formula & space group & system & theory & ionization potential [eV] & observed \\
\hline
antifluorite Li$_{2}$S(110) slab & Fm$\bar{3}$m & 16.1 Å film & PBEsol+D3(BJ) & 5.40 & - \\
TiP$_{2}$O$_{6}$F$_{2}$ & P$\bar{3}$m1 & 2D slab, 3 layers & HISS & 9.84 & - \\
Eu$_{2}$CN$_{2}$Cl$_{2}$(010) slab & C2/m & 10.3 Å film & HSE12 & 4.27 & - \\
CaMgS$_{2}$(001) slab & Cmcm & 16.4 Å film & PBEsol+D3(BJ) & 5.14 & - \\
AlSiCN(11$\bar{2}$0) slab & P3m1 & 7.7 Å film & HSEsol & 5.75 & - \\
SrTaF$_{7}$(010) slab & P2$_{1}$/m & 14.4 Å film & LDA & 9.44 & - \\
CaZn2P2 & P-3m1 & (10-11) surface, 6.1 Å film & r²SCAN & 5.04 & CaZn2P2 (P-3m1): ionisation energy 5 eV (powder, photoelectron yield spectroscopy) \\
MgSn$_{3}$O$_{4}$ & - & 2D slab & LDA & 5.21 & - \\
InAl2NAs2 & Cm & (010) surface, 5.6 Å film & MS-PBEl & 5.04 & - \\
Ca$_{2}$PbSnO$_{6}$(010) slab & P2$_{1}$/c & 5.8 Å film & HSE & 6.69 & - \\
TlHF$_{2}$ & - & thin film exposing the (100) face, about 9 Å thick (on the ordered crystal's own axes), with Cl for the outermost F & r²SCAN & 7.35 & - \\
CdAl$_{4}$Sb$_{4}$S(11$\bar{2}$0) slab & R3m & 8.7 Å film & r²SCAN & 5.28 & - \\
LiScF$_{4}$(001) slab & I4$_{1}$/a & 10.0 Å film & r²SCAN+rVV10 & 9.69 & - \\
Hf$_{3}$S$_{2}$Se$_{2}$Te$_{2}$ & C2 & 2D slab, 2 layers & HSE06+D3 & 5.76 & - \\
Pb2SnSSe2 & Imm2 & (100) surface, 4.2 Å film & HSE & 5.07 & - \\
SrMgZn$_{2}$F$_{8}$(100) slab & Cmmm & 10.1 Å film & rVV10 & 8.41 & - \\